formula & symmetry & system & theory & remark & result & observed \\
\hline
CuInSiTe4 & I-4 & - & v2-sregTM & - & directionally averaged hole effective mass (harmonic mean) 0.283 m₀ & - \\
FrSrF3 & Pm-3m & - & DFT (r2SCAN) & - & lattice parameter a 4.788 Å; crystal density 5.561 g/cm3; nearest-neighbor distance averaged over all atoms 2.592 Å; mean Sr–neighbor distance (6 nearest neighbors) 2.394 Å & - \\
In5Ga & C2/m & - & DFT (r2SCAN) & - & atomic volume 25 Å3/atom & - \\
Sr2Mg2Zn2Si3Ge & C2 & - & rev-vdW-DF2 & doubtful: it includes the strain energy of another functional's geometry & enthalpy of formation -0.4 eV per atom & - \\
Ti3C2 & R-3m & - & DFT (r2SCAN) & - & atomic volume 12 Å3/atom & - \\
BiSbSTe2 & Cm & +2% [010] uniaxial strain & PET-OMAD-S+D3(BJ) (machine-learned potential) & - & E(ε) − E(0) 1.469 meV/atom; uniaxial stress (tension positive) 0.833 GPa & - \\
Mg2SiO4 & Cmc21 & - & LC-ωPBE & - & calculated band gap 12.6 eV & Mg2SiO4 (forsterite, Pnma): band gap = 8.7 eV (300 K, normal-incidence specular reflectance) \\
CsGaSbH & P3m1 & - & hybrid DFT (HSE06) & - & atomic volume 29 Å3/atom & - \\
Pb2CdSnSe4 & R3m & +0.8% [0001] uniaxial strain & SCAN+rVV10 & - & atomic volume 27 Å3/atom & - \\
LaYTl2TeS3 & Pm & - & DFT (r2SCAN) & - & ε_∞ (isotropic average) 6.906; zero-frequency electronic refractive index (directional average) 2.628 & - \\
Ca3GeN3 & R-3 & - & DFT-PBEsol & - & θ_D from elastic constants 515.4 K & - \\
InBSb2 & P-4m2 & - & DFT-PBEsol & doubtful & 300 K lattice-scattering resistivity in the basal plane 90.42 uOhm cm; c-axis ρ_e-ph at 300 K 96.11 uOhm cm; electron-phonon coupling constant λ 0.172; electron MFP at 300 K 11.85 nm & - \\
Si5C & P-6m2 & uniaxially strained by -3% along [1-100], zero transverse strain & PET-OMAD-S (machine-learned potential) & - & E(ε) − E(0) 7.763 meV/atom; uniaxial stress (tension positive) -5.070 GPa & - \\
antiperovskite Mn3ZnN & Pm-3m & - & DFT-PBEsol & doubtful: two programs disagree under PBEsol & atomic volume 10 Å3/atom & volume = 11.88 Å³/atom (diffraction) \\
MgAl2SnO6 & R3 & - & rigid-ion Morse (force field) & - & single-crystal elastic constant C44 79.56 GPa; Poisson's ratio (Voigt–Reuss–Hill average) 0.293; polycrystalline longitudinal sound velocity 8.069 km/s; transverse wave speed c_T in a polycrystalline solid 4.367 km/s; θ_D from elastic constants 678.9 K & - \\
SrLaNi2Sb2 & P-3m1 & - & r2SCAN+rVV10 & - & density of electronic states g(E) within roughly 0.2 eV on either side of the Fermi level 0.532 states/eV per atom & - \\
La2ScGe2 & Immm & - & hybrid DFT (HSE06) & - & calculated band gap 0.0 eV & - \\
AgAlB4 & Immm & - & SevenNet-l3i5 (machine-learned potential) & - & lowest zone-center optical phonon frequency (negative if imaginary) -266.1 1/cm & - \\
Pb3O4 & Pbam & ε_biax = +1.5% in the (100) plane & M06-SX & - & calculated smallest valence-to-conduction band gap at the same k-point 2.884 eV & - \\
CsHgInF6 & P312 & - & MS-B86bl & - & calculated smallest valence-to-conduction band gap at the same k-point 3.350 eV & - \\
Cs2PdH4 & P42/mnm & +1.2% [001] uniaxial strain & hybrid DFT (HSE06) & - & calculated smallest valence-to-conduction band gap at the same k-point 4.176 eV & - \\
GeSi5N8 & F-43m & -0.8% [111] uniaxial strain & r2SCAN+D3(BJ)-ATM & - & calculated band gap 4.1 eV & - \\
Cs4Br3I & Cmmm & - & DFT-PBEsol & - & enthalpy of formation -1.8 eV per atom & - \\
BaNi2Si2 & C2/m & - & DFT-PBEsol & - & calculated band gap 0.0 eV & - \\